First-principles data

crystal  space group  system  method  remark  result  observed
ordered Sn0.125Ge0.875  Amm2  -  rSCAN  -  average DOS within approximately ±0.4 eV of the Fermi level 0.039 states/eV per atom  -
beta-LiAl  Fd-3m  Cu substituting for Li, 1 in 16  DFT (PBE)  -  average DOS within approximately ±0.4 eV of the Fermi level 0.179 states/eV per atom  -
ordered W0.5Mo0.5Al5  P312  Zn_Al (site 2 of 5), 1 in 30  DFT (PBE)  -  average DOS within approximately ±0.4 eV of the Fermi level 0.214 states/eV per atom  -
Ga2AlN2Sb  Cm  -  DFT (PBE)  -  average DOS within approximately ±0.4 eV of the Fermi level 0.159 states/eV per atom  -
CoPtRhCuAl8  Cmmm  -  WC  -  average DOS within approximately ±0.4 eV of the Fermi level 0.421 states/eV per atom  -
HfZr  P-6m2  neutral Hf vacancy, 36-atom cell  DFT (PBEsol)  -  average DOS within approximately ±0.4 eV of the Fermi level 1.062 states/eV per atom  -
PtPdSi2  Pmn21  -  WC  -  average DOS within approximately ±0.4 eV of the Fermi level 0.269 states/eV per atom  -
Ta6S6AsSe5  Cm  far pair  DFT-LDA  -  average DOS within approximately ±0.4 eV of the Fermi level 0.675 states/eV per atom  -
TaWS2Se2  P-6m2  -  r2SCAN meta-GGA  doubtful  average DOS within approximately ±0.4 eV of the Fermi level 0.367 states/eV per atom  -
ordered Sn0.2Ge0.8  C2/m  -  r²SCAN+D3(BJ)-ATM  -  average DOS within approximately ±0.4 eV of the Fermi level 0.033 states/eV per atom  -
V4GaS8  F-43m  -  DFT (PBE)  -  average DOS within approximately ±0.4 eV of the Fermi level 0.401 states/eV per atom; electron spin polarization in an energy window around EF -28.69 %; maximum local spin moment 1.167 μ_B  V4GaS8 (rhombohedral lacunar spinel, R3m): ordered moment = 0.22 μB (for V, 1.5 K, powder neutron diffraction)
MnRhP4  P2/m  H_i×, 24-atom cell  r2SCAN meta-GGA  -  average DOS within approximately ±0.4 eV of the Fermi level 0.201 states/eV per atom  -